{"compound": "Ti2Ni", "space_group": "Fd-3m", "system": "As substituting for Ni, 1 in 8", "method": "rev-vdW-DF2", "remark": "doubtful: it includes the strain energy of another functional's geometry", "substitution energy [eV]": -1.04}
{"compound": "magnesium dioxide (MgO2)", "space_group": "Pa-3", "system": "Ba atom occupying a Mg lattice site, 1 of 16 replaced", "method": "optB88-vdW", "remark": "doubtful: it includes the strain energy of another functional's geometry", "substitution energy [eV]": 1.79}
{"compound": "Pt4CuSe8", "space_group": "R-3m", "system": "S substituting for Se (3-fold site), 1 in 16", "method": "SevenNet-l3i5 (machine-learned potential)", "substitution energy [eV]": 0.03}
{"compound": "hexagonal tungstia", "space_group": "P6/mmm", "system": "Pt atom occupying a W lattice site, 11.1% Pt doping", "method": "DFT-PBEsol", "net spin moment of the cell [μB]": 2, "largest spin moment on one atom [μB]": 0.473}
{"compound": "CrAgTe2", "space_group": "R-3m", "system": "(10-10) slab, 5.7 Å slab", "method": "DFT-PBEsol", "surface energy [J/m2]": 0.47}
{"compound": "Ta5WMo6", "space_group": "Immm", "system": "neutral Ta vacancy (site 1 of 3), 24-atom cell, from the pure elements", "method": "DFT-PBEsol", "formation energy [eV]": 4.76}
{"compound": "cobalt diselenide (CoSe2)", "space_group": "Fd-3m", "system": "(001) slab, 4.8 Å slab", "method": "DFT (LDA)", "work function [eV]": 4.96}
{"compound": "Hf5Ti2C7", "space_group": "P-1", "system": "Ta substituting for Hf (site 3 of 3), 1 in 10", "method": "DFT (r2SCAN)", "lattice constant a [Å]": 3.218, "lattice constant b [Å]": 7.191, "lattice constant c [Å]": 7.867, "mean distance from the doped site to its 6 nearest neighbours [Å]": 2.255, "change in volume per atom [%]": -0.934}
{"compound": "TiLu2O5", "space_group": "Cmcm", "method": "hybrid DFT (HSE06)", "calculated band gap [eV]": 4.87}
{"compound": "Hg2CuBS4", "space_group": "I-4", "system": "Al atom occupying a Hg lattice site (site 1 of 2), 1 of 8 replaced", "method": "hybrid DFT (HSE06)", "calculated gap between filled and empty levels [eV]": 0.000}
{"compound": "BaPtTeO6", "space_group": "P312", "system": "(11-20) surface, 5.3 Å film", "method": "optPBE-vdW", "remark": "doubtful: the cells may differ in a second way, such as a distortion that only some of them made, so their differences needn't come from the stated change", "electron affinity [eV]": 5.91}
{"compound": "Fe13Ge3", "space_group": "Pm-3m", "measured": "a = 5.763 Å", "method": "DFT (r2SCAN)", "lattice constant a [Å]": 5.764}
{"compound": "4H-GeC", "space_group": "P63mc", "system": "neutral Ge-on-C antisite (site 1 of 2), 32-atom cell", "method": "evGW0@r2SCAN", "calculated widest gap near the Fermi level [eV]": 1.752, "calculated gap between filled and empty levels [eV]": 1.752}
{"compound": "TiHf3S2Se6", "space_group": "P3m1", "system": "Bi atom occupying a Se lattice site (site 4 of 6), 1 of 18 replaced", "method": "r2SCAN+D3(BJ)", "lattice constant a [Å]": 3.666, "lattice constant c [Å]": 24.55, "mean distance from the doped site to its 3 nearest neighbours [Å]": 2.998, "change in volume per atom [%]": 0.460}
{"compound": "1T-zirconium(IV) telluride", "system": "K atom occupying a Zr lattice site, 1 of 9 replaced", "method": "OFR2", "density of states within about 0.4 eV of the Fermi level [states/eV per atom]": 0.376}
{"compound": "Ga2Ge2O7", "space_group": "C2/m", "method": "SevenNet-0 (machine-learned potential)", "shear modulus (Hill average) [GPa]": 46.10, "Young's modulus (Hill average) [GPa]": 125.6, "Poisson's ratio (Hill average)": 0.362, "longitudinal speed of sound in a polycrystal [km/s]": 6.456, "transverse speed of sound in a polycrystal [km/s]": 3.003, "elastic Debye temperature [K]": 443.4}
{"compound": "TaLaN2O", "space_group": "Pbcm", "system": "neutral Ta monovacancy, 40 atoms per supercell, pure elements as reference", "method": "SevenNet-0 (machine-learned potential)", "formation energy [eV]": 11.17}
{"compound": "GaBiO3", "space_group": "Pnma", "system": "(001) slab, 10.8 Å slab", "method": "DFT-PBEsol", "remark": "doubtful: the cells may differ in a second way, such as a distortion that only some of them made, so their differences needn't come from the stated change", "surface energy [J/m2]": 0.62}
{"compound": "Ag3Ti", "space_group": "Fm-3m", "method": "PBEsol+DMFT", "largest lasting moment of a d shell in the paramagnet [μB]": 0.569, "largest instantaneous moment of a d shell [μB]": 1.810, "mass enhancement of the quasiparticles": 1.415}
{"compound": "Tl5Br4I", "space_group": "I4/mmm", "system": "(110) slab, 13.3 Å slab", "method": "BEEF-vdW", "electron affinity [eV]": 2.83}
{"compound": "perovskite MoCaO3", "system": "Sb atom occupying a Ca lattice site, 25% Sb doping", "method": "DFT (r2SCAN)", "lattice constant a [Å]": 5.757, "lattice constant b [Å]": 7.721, "lattice constant c [Å]": 5.352, "mean distance from the doped site to its 8 nearest neighbours [Å]": 2.573, "change in volume per atom [%]": 1.377}
{"compound": "TiCu3LiTe4", "space_group": "P-43m", "measured": "band gap = 1.34 eV (powder, diffuse reflectance)", "method": "HISS", "calculated widest gap near the Fermi level [eV]": 2.033, "calculated gap between filled and empty levels [eV]": 2.033}
{"compound": "AlGa5N5As", "space_group": "P3m1", "system": "neutral Ga monovacancy (site 2 of 5), 48 atoms per supercell, pure elements as reference", "method": "DFT (r2SCAN)", "remark": "doubtful: it includes the strain energy of another functional's geometry", "formation energy [eV]": 3.67}
{"compound": "Al2PdIr2FeTi2", "space_group": "P-4m2", "method": "mBEEF", "density of states within about 0.4 eV of the Fermi level [states/eV per atom]": 0.426, "spin polarisation near the Fermi level [%]": 31.10, "largest spin moment on one atom [μB]": 1.278}
{"compound": "Pd4AgO8", "space_group": "C2/m", "method": "DFT (r2SCAN)", "lattice constant a [Å]": 10.64, "lattice constant b [Å]": 6.134, "lattice constant c [Å]": 5.844, "density [g/cm³]": 6.119, "mean distance to the nearest neighbour [Å]": 2.052, "β of the conventional cell [°]": 109.7}
{"compound": "Al4Ga2N3P3", "space_group": "Cm", "system": "neutral P antisite on the Ga site (4-fold site), 24-atom simulation cell", "method": "DD-RSH-CAM", "calculated widest gap near the Fermi level [eV]": 1.014, "calculated gap between filled and empty levels [eV]": 1.014}
{"compound": "Pt2Fe", "space_group": "I4/mmm", "system": "(001) slab, 5.7 Å slab", "method": "MS-B86bl", "work function [eV]": 5.11}
{"compound": "brownmillerite C2A", "system": "Ga atom occupying an Al lattice site (6-fold site), 1 of 8 replaced", "method": "hybrid DFT (HSE06)", "calculated widest gap near the Fermi level [eV]": 5.219, "calculated gap between filled and empty levels [eV]": 5.219}
{"compound": "AlMo2", "space_group": "P-3m1", "system": "neutral Al monovacancy, supercell size: 27 atoms, chemical potential limit: Al-rich", "method": "DFT-PBEsol", "formation energy [eV]": 2.83}
{"compound": "AlAg", "space_group": "P4/mmm", "system": "(100) slab, 4.3 Å slab", "method": "vdW-DF", "remark": "doubtful: it includes the strain energy of another functional's geometry", "surface energy [J/m2]": 0.80}
{"compound": "zinc-blende magnesium selenide", "space_group": "F-43m", "system": "Ca atom occupying a Mg lattice site, 1 of 27 replaced", "method": "PET-OMat-S (machine-learned potential)", "substitution energy [eV]": -0.81}
{"compound": "Ni2Fe7", "space_group": "P-3m1", "method": "DFT-PBEsol", "transverse speed of sound in a polycrystal [km/s]": 3.090, "elastic Debye temperature [K]": 461.7}